Compound	Space group	System	lab value	Theory	Remark	Result
RbPdO6Br	P312	on the lattice of CsPdO6Br	-	DD-RSH-CAM	-	calculated minimum vertical band gap 4.954 eV
Au2Pd2SnSb	R3m	-	-	r2SCAN	-	volume 21.0 A^3/atom
AgRhCa	Imma, #74	-	-	HSE06	doubtful: it includes the strain energy of another functional's geometry	ΔE_f -0.30 eV/atom
beta-Si3N4	-	-	volume = 10.40 Å³/atom (295 K, diffraction)	vdW-DF3-opt2	-	volume 10.6 A^3/atom
Na2YBiO4	P2/m	-	-	r²SCAN+D3(BJ)	-	volume 14.1 A^3/atom
HgZnSe2	Cm, #8	-	-	vdW-DF3-opt1	-	volume 25.4 A^3/atom
ZrGeO4	I4_1/amd, #141	-0.5% biaxial strain parallel to (001)	unstrained ZrGeO4 (I41/a): volume = 10.41 Å³/atom (diffraction)	optB88-vdW	-	volume 12.1 A^3/atom
Zn3CdMg2O6	P3m1, #156	-	-	r2SCAN	-	volume 10.1 A^3/atom
CrMgCl6	R-3, #148	-	-	r2SCAN	-	DOS within ~0.2 eV of E_F 0.514 states/eV per atom; spin polarisation in the vicinity of the Fermi level 98.83 %; Hill-averaged shear modulus G_H 21.61 GPa; Hill-averaged Young's modulus 53.83 GPa; c11 61.01 GPa; c12 16.51 GPa
Sn3S4Se2	C2/m, #12	uniaxial [010] strain of -4.5%, laterally clamped	-	HSE12	-	calculated minimum vertical band gap 2.023 eV
AgCu4Sr	F-43m, #216	-	-	PBEsol	-	unscreened plasma energy averaged over polarisation directions 4.426 eV; ⟨ρλ⟩ (orientational average) 14.49 10⁻¹⁶ Ω m²; isotropic Poisson ratio (VRH) 0.363; v_L (polycrystal) 4.024 km/s; v_t (polycrystal) 1.864 km/s; Debye temperature from elastic constants 250.5 K
BaYAgSe3	Cmcm	-	-	r2SCAN	-	incompressibility 48 GPa
Mg5CaAs4	P-3m1, #164	-1.5% biaxial strain parallel to (10-10)	-	r2SCAN	without LO-TO splitting	maximum zone-center phonon frequency (no LO-TO splitting) 296 1/cm
In2PAs	P3m1, #156	-	-	HLE17	-	calculated VBM–CBM gap 0.29 eV
YZn3Al2	P6/mmm	-	-	PET-OMat-S (machine-learned potential)	-	volume 17.9 A^3/atom
Sn2Pb2SeS2Te	Cm, #8	-	-	LDA	-	volume 26.3 A^3/atom